Computed values

AlAs4In4P (Imm2) by PET-OMat-S (machine-learned potential) -> V/N 28 Å3/atom
AsTa (I4_1md) by GGA-PBE -> V/N 18 Å3/atom
GeSi (P1) by r²SCAN -> V/N 19 Å3/atom
Cd2GeO6Si (P2_1/c) by r²SCAN -> V/N 10 Å3/atom
CaGeO2SnSr5 (Amm2) by GGA-PBEsol -> V/N 25 Å3/atom
rock-salt MgO by vdW-DF-cx -> V/N 10 Å3/atom [measured: volume 9.34 Å³/atom (diffraction)]
Al7As3P3Sb (P1) by PET-OMat-S (machine-learned potential) -> V/N 23 Å3/atom
O7Sn2Ta2 (Fd-3m) by GGA-PBEsol -> V/N 14 Å3/atom [measured: volume 13.08 Å³/atom (diffraction)]
LaRu3Si2 (P6/mmm) by PET-OMAD-S (machine-learned potential) -> V/N 16 Å3/atom [measured: LaRu3Si2 (P63/m): volume 16.55 Å³/atom (diffraction)]
Al4Ba (I4/mmm) by GGA-PBEsol -> V/N 23 Å3/atom
Ba2S5Te (Cmm2) by r²SCAN -> V/N 26 Å3/atom
HfO8Ti2Zr (Imm2) by GGA-PBE -> V/N 12 Å3/atom
Nb2BP (P63/mmc) by GGA-PBE -> V/N 14 Å3/atom
Mg2Zn2SiGeO8 (Imm2) by GGA-PBEsol -> V/N 10 Å3/atom
C14 Al2Hf by GGA-PBE -> V/N 17 Å3/atom
AlN3Sc2 (Immm) by GGA-PBE -> V/N 11 Å3/atom